We ran PET-MAD-S 1.6 (machine-learned potential) on GaAl2NP2 (P3m1) and found that its volume per atom is 17 Å³ per atom.
We ran GGA-PBEsol on rock-salt sodium bromide (Fm-3m, no. 225) (2 GPa) and found that its volume per atom is 24 Å³ per atom. As measured, NaBr (Fm-3m) at ambient pressure has a volume of 26.64 Å³/atom (diffraction).
When Cu2CaSi2 (I4/mmm, no. 139) is calculated with GGA-PBEsol (remark: without LO-TO splitting), the maximum zone-center phonon frequency (no LO-TO splitting) is 406 cm^-1.
We ran r²SCAN on CdTi2 (I4/mmm, no. 139) (biaxially strained by +1.6% in the (001) plane, cell otherwise fixed) (remark: doubtful) and found that its free-carrier plasma energy in the ab plane is 3.055 eV.
When GaBP2 (R3m, no. 160) (+2% equibiaxial strain in (0001)) is calculated with PET-MAD-S 1.6+D3(BJ) (machine-learned potential), the E_strain is 9.077 meV/atom and the average in-plane stress (tensile positive) is 4.571 GPa.
When BN (F-43m) (+1% biaxial strain in the (111) plane, other dimensions held) is calculated with GGA-PBEsol, the electron effective mass m* is 0.38 m0.
We ran GGA-PBEsol on rubidium hydride (RbH) (Fm-3m, no. 225) (in the KH lattice) and found that its calculated E_g is 2.5 eV.
We ran PET-OMAD-S (machine-learned potential) on Al3Ag (I4/mmm, no. 139) and found that its elastic tensor component C44 is 22.16 GPa, its Poisson's ratio (Voigt–Reuss–Hill average) is 0.359, its longitudinal wave velocity of the polycrystalline aggregate is 4.989 km s⁻¹, its transverse acoustic velocity v_T in polycrystalline form is 2.341 km s⁻¹ and its elastic-constant Debye temperature T_D is 308.8 K.
We ran vdW-DF2 on antiperovskite SnSc3C and found that its volume per atom is 20 Å³ per atom.
When α-germanium telluride (R3m, no. 160) (-0.8% equibiaxial strain in (0001)) is calculated with SCAN, the electron effective mass m* is 0.08 m0.
When SnGa3Ca3Ge2H3 (R3, no. 146) is calculated with GGA-PBEsol (remark: doubtful), the static dielectric constant is 26.
When TlYTe2 (R-3m, no. 166) is calculated with GGA-PBEsol, the bulk modulus B_0 is 36 GPa.
When zinc-blende gallium antimonide (F-43m, no. 216) (1 GPa) is calculated with GGA-PBEsol, the Hill shear modulus is 32.38 GPa, the VRH-averaged elastic modulus E is 81.70 GPa, the elastic tensor component C11 is 87.00 GPa, the elastic tensor component C12 is 42.17 GPa and the elastic tensor component C44 is 41.44 GPa. Experiment gives GaSb (F-43m) at ambient pressure a Young's modulus of 85 GPa (polycrystal, 298 K) and a C12 of 40.37 GPa. Experiment gives GaSb (cubic, F-43m) at ambient pressure a C11 of 88.5 GPa (298 K). Experiment gives GaSb (zinc blende, F-43m) at ambient pressure a C44 of 43.2 GPa (300 K). Experiment gives GaSb (zincblende, F-43m) at ambient pressure a shear modulus of 35.4 GPa (isotropic polycrystal average).
When MoRu (R-3m, no. 166) is calculated with r²SCAN, the average DOS within approximately ±0.2 eV of the Fermi level is 0.961 states/eV per atom, the average v_F is 5.857 10⁵ m/s, the direction-averaged Drude plasma frequency is 8.743 eV, the free-carrier plasma energy in the ab plane is 9.289 eV, the Drude ħω_p (c-axis component) is 7.533 eV and the directionally averaged resistivity–mean free path product is 4.705 10⁻¹⁶ Ω m².
When bcc rubidium is calculated with r²SCAN, the resistivity ρ at 300 K is 5 μΩ cm. Experimentally, Rb (Im-3m) has a resistivity of 12.5 μΩ cm (bcc, 293 K).
When ordered Hf0.25Zr0.75N (P4/mmm, no. 123) is calculated with PET-OMat-S (machine-learned potential), the softest optical mode frequency at q = 0 (negative if unstable) is 115.1 cm^-1.
When calcite calcium carbonate is calculated with GGA-PBEsol, the softest optical mode frequency at q = 0 (negative if unstable) is 98.33 cm^-1, the direction-averaged lattice contribution to the thermal conductivity at 300 K is 3.046 W/mK, the lattice thermal conductivity perpendicular to the c axis at 300 K is 3.041 W/mK, the lattice contribution to the c-axis thermal conductivity at 300 K is 3.057 W/mK and the directionally averaged lattice thermal conductivity at 300 K without isotope scattering is 3.054 W/mK. Experiment gives CaCO3 (R-3c) a thermal conductivity of 4.64 W/(m K) (calcite), a thermal conductivity of 4.6 W/(m K) (calcite, single crystal, in the basal plane, 273 K) and a thermal conductivity of 5.4 W/(m K) (calcite, along c, 300 K).
When Rh6TiTa (Fm-3m, no. 225) is calculated with GGA-PBEsol, the average DOS within approximately ±0.4 eV of the Fermi level is 0.717 states/eV per atom, the Hill shear modulus is 160.7 GPa, the VRH-averaged elastic modulus E is 404.1 GPa, the highest phonon frequency at q = 0 for the cell used in the calculation is 273.8 cm^-1, the ΔH_mix relative to TiRh3 (Pm-3m) and TaRh3 (Pm-3m) is -3.968 meV/atom and the Poisson's ratio (Voigt–Reuss–Hill average) is 0.257.
When ordered Sc0.5Al0.5N (R-3m, no. 166) (-1.6% equibiaxial strain in (0001)) is calculated with LDA, the electron effective mass m* is 0.35 m0.
When rorisite (CaFCl) (P4/nmm) (at 6 GPa) is calculated with PET-OMAD-S+D3(BJ) (machine-learned potential), the volume per atom is 15 Å³ per atom. In experiments on CaFCl (P4/nmm) at ambient pressure, the volume is 17.23 Å³/atom (diffraction).
When ordered Ti0.5Hf0.5C (P4/mmm, no. 123) is calculated with r²SCAN, the softest optical mode frequency at q = 0 (negative if unstable) is 220.1 cm^-1, the ab-plane electron-phonon resistivity at 300 K is 18.96 μΩ cm, the c-axis ρ_e-ph at 300 K is 17.50 μΩ cm, the dimensionless electron–phonon coupling λ_el-ph is 0.243 and the mean free path l_e of conduction electrons at 300 K is 16.45 nm.
When NiCoMo2 (Pmmm, no. 47) is calculated with GGA-PBEsol, the Poisson's ratio (Voigt–Reuss–Hill average) is 0.301, the longitudinal wave velocity of the polycrystalline aggregate is 6.568 km s⁻¹, the transverse acoustic velocity v_T in polycrystalline form is 3.503 km s⁻¹ and the elastic-constant Debye temperature T_D is 500.6 K.
We ran r²SCAN on L12 AlZr3 and found that its volume per atom is 21 Å³ per atom. As measured, it has a volume of 21.18 Å³/atom (diffraction).
When Al6WZr (P4/mmm, no. 123) is calculated with GGA-PBEsol, the softest optical mode frequency at q = 0 (negative if unstable) is 121.1 cm^-1, the ab-plane electron-phonon resistivity at 300 K is 44.07 μΩ cm, the c-axis ρ_e-ph at 300 K is 92.49 μΩ cm, the dimensionless electron–phonon coupling λ_el-ph is 0.538 and the mean free path l_e of conduction electrons at 300 K is 6.643 nm.